Computed values

Task: estimate the PBEsol result for S3SeSnZr (space group C2/m).
Answer: volume 23.7 Å³ per atom

Q: What does PBEsol+DMFT give for B2FeNi3 (space group Fmm2) (remark: not the ground state)?
A: The largest local d moment surviving at long times in the paramagnet is 1.129 μB, the maximum short-time (τ = 0) d-shell moment is 2.035 μB and the mass enhancement m*/m is 2.103.

Task: estimate the HSE06 result for LiNbO2 (lithium niobite) (space group P63/mmc) (biaxial ε_∥ = +1.6%, (11-20) plane).
Answer: calculated E_g (direct) 2.253 eV

Task: estimate the r2SCAN result for TaAu3 (space group P-6m2).
Answer: electrical resistivity at 300 K 15.8 micro-ohm cm

Q: What does PET-OMAD-S (machine-learned potential) give for AlGa3Sb4 (space group Amm2) (uniaxial strain ε = +1.2% along [001]) (remark: without LO-TO splitting)?
A: The ω_max(Γ) is 316 cm^-1.

Q: What does HSE06 give for S3Si2Te (space group C2) (remark: doubtful: it includes the strain energy of another functional's geometry)?
A: The E_mix (ref. SiS2 and SiTe2, both I-42d) is 29.26 meV per atom.

Q: What does r2SCAN give for TiAuZn2 (space group Fm-3m)?
A: The calculated band gap is 0.00 eV.

Q: What does HSE06 give for cinnabar-type cadmium telluride (uniaxial strain ε = +0.5% along [1-100])?
A: The min. optical phonon freq. at Γ (imag. as negative) is 23.06 cm^-1.

Task: estimate the LDA result for RbSeTeY (space group R3m) (remark: without LO-TO splitting).
Answer: ω_max(Γ) 199 cm^-1

Task: estimate the r2SCAN result for AuBaLaTe3 (space group P21/m) (remark: doubtful: this method may have relaxed the cell to another structure than the given one).
Answer: m_e* 0.46 m_e

Q: What does r2SCAN give for InNi (space group P6/mmm) (in the CuIn lattice)?
A: The electronic DOS in a window of about ±0.2 eV centered on the Fermi energy is 0.501 states/eV per atom, the maximum local spin moment is 0.000 μB, the unscreened plasma energy averaged over polarisation directions is 4.879 eV, the in-plane Drude plasma frequency is 2.724 eV, the ħω_p,c is 7.521 eV and the bulk resistivity × MFP, directional mean is 14.33 10⁻¹⁶ Ω m².

Task: estimate the LDA result for Mo2Si6Ta (space group C222).
Answer: electronic DOS in a window of about ±0.2 eV centered on the Fermi energy 0.290 states/eV per atom

Task: estimate the HSE06 result for Ca3O8Ta2 (space group R-3m).
Answer: calculated band gap 5.72 eV

In the lab, unstrained MgMoN2 (P63/mmc) shows a volume of 9.68 Å³/atom (298 K, diffraction).
Task: estimate the rSCAN result for rocksaline MgMoN2 (biaxial ε_∥ = -1.5%, (10-10) plane).
Answer: volume 9.4 Å³ per atom

Q: What does PBEsol give for K3P (potassium phosphide) (space group P6/mmm)?
A: The formation energy from the elements is -0.17 eV atom⁻¹.

Q: What does HISS give for Ir3V2 (space group I4/mmm)?
A: The calculated band gap is 0.00 eV.